Formula  Space group  System  Functional  Remark  Result  experiment
TiNiGe  Pnma  +2% uniaxial strain along [010]  MACE-MPA-0 (machine-learned potential)  -  volume 14 Å³ per atom  -
potassium lithium fluoride KLi₂F₃  Immm  -  evGW0@PBEsol  -  calculated band gap 11.7 eV  -
rock-salt CaO  -  (110) biaxial strain, ε = +1%  DFT-PBEsol  without LO-TO splitting  top optical phonon 273 cm⁻¹  unstrained CaO (Fm-3m): highest zone-centre phonon = 295 cm⁻¹ (infrared dielectric response)
8H-SiC  -  at a pressure of 7.5 GPa  DFT-PBEsol  without LO-TO splitting  top optical phonon 973 cm⁻¹  SiC (3C (zinc blende), F-43m) at ambient pressure: highest zone-centre phonon = 797.5 cm⁻¹ (292 K, FTIR reflectance)
cesium mercury lead sulfide Cs₂Hg₃Pb₂S₈  P1̄  -  DFT (r2SCAN)  -  energy of formation -0.5 eV per atom  -
Ge₄S₇O  Cm  -  DFT (LDA)  -  hole mass (harmonic mean over directions) 0.502 m_e  -
Sr2Ca2Cd2As2SbP  Cm  -  HISS+SOC  -  hole mass (harmonic mean over directions) 0.270 m_e; energy of mixing from SrCaCdAsSb and SrCaCdAsP in the Cmc21 structure 15.11 meV/atom  -
WTi2Ru5  Fmm2  -  DFT (r2SCAN)  -  density 11.35 g/cm³; mean distance to the nearest neighbour 2.601 Å; lattice constant a 5.830 Å; lattice constant b 8.729 Å; lattice constant c 9.031 Å; mean distance from the Ti site to its 12 nearest neighbours 2.751 Å  -
Cs₂RbSbF₆  Fm3̄m  -  HSE12s+SOC  -  calculated band gap 5.1 eV  -
lithium strontium phosphide LiSrP  P6̄m2  (112̄0) biaxial strain, ε = +1.2%  SG4  -  lowest optical phonon at the zone centre (negative if imaginary) 122.7 cm⁻¹  -
vanadium selenide VSe  P6₃/mmc  (0001) biaxial strain, ε = -1.6%  DFT (r2SCAN)  not the ground state  net moment 1.5 μB per atom  -
Ag-Au-Sn compound AgAuSn₈  C222  -  SevenNet-0 (machine-learned potential)  -  energy of formation -0.1 eV per atom  -